DFT results

tetragonal AgTi$_2$ in I4/mmm, No. 139, uniaxial [001] strain of -0.5% | PBEsol | volume per atom: 16.6 Å3/atom
NaCdSb in P63/mmc | r2SCAN | volume per atom: 28.5 Å3/atom
monoclinic Ge$_5$C in P2$_1$, No. 4, uniaxial [010] strain of +3% | PBEsol | volume per atom: 17.0 Å3/atom
TaNb2W2Mo in Cmmm | HSE06 | volume per atom: 16.6 Å3/atom
cubic SnInPd in F$\bar{4}$3m, No. 216 | HSE06 | volume per atom: 22.1 Å3/atom
cubic BaKP in F$\bar{4}$3m, No. 216 | SCAN | volume per atom: 37.1 Å3/atom
rhombohedral SnCdSeTe in R$\bar{3}$m, No. 166 | rev-vdW-DF2 | volume per atom: 28.5 Å3/atom
Zr2TeSe in Imma | rVV10 | volume per atom: 24.7 Å3/atom
rhombohedral NbS$_2$ in R$\bar{3}$m, No. 166, biaxially strained by -1.5% in the (0001) plane | r²SCAN+D3(BJ) | volume per atom: 19.3 Å3/atom
rhombohedral PbAg$_2$SrCl$_6$ in R$\bar{3}$, No. 148, uniaxial [1$\bar{1}$00] strain of -1.5% | HSE06 | volume per atom: 30.0 Å3/atom
rhombohedral SnNa$_2$TeO$_6$ in R$\bar{3}$, No. 148 | HSE06 | volume per atom: 11.5 Å3/atom [experiment: SnNa2TeO6 (P21/c): volume = 11.35 Å³/atom (diffraction)]
HgIn2PbBr4 in C2/m | r2SCAN | volume per atom: 33.5 Å3/atom
orthorhombic Al$_4$Pt$_2$MoTa in Pmmm, No. 47 | HSEsol | volume per atom: 14.9 Å3/atom
orthorhombic BeMg$_3$C$_8$ in Immm, No. 71 | r²SCAN+rVV10 | volume per atom: 11.8 Å3/atom
tetragonal Al$_4$FeNi$_3$ in P4/mmm, No. 123 | HSE12s | volume per atom: 11.5 Å3/atom
titanite-type CaGe2O5 in C2/c | r²SCAN+rVV10 | volume per atom: 11.3 Å3/atom [experiment: CaGe2O5 (P1): volume = 11.28 Å³/atom (diffraction)]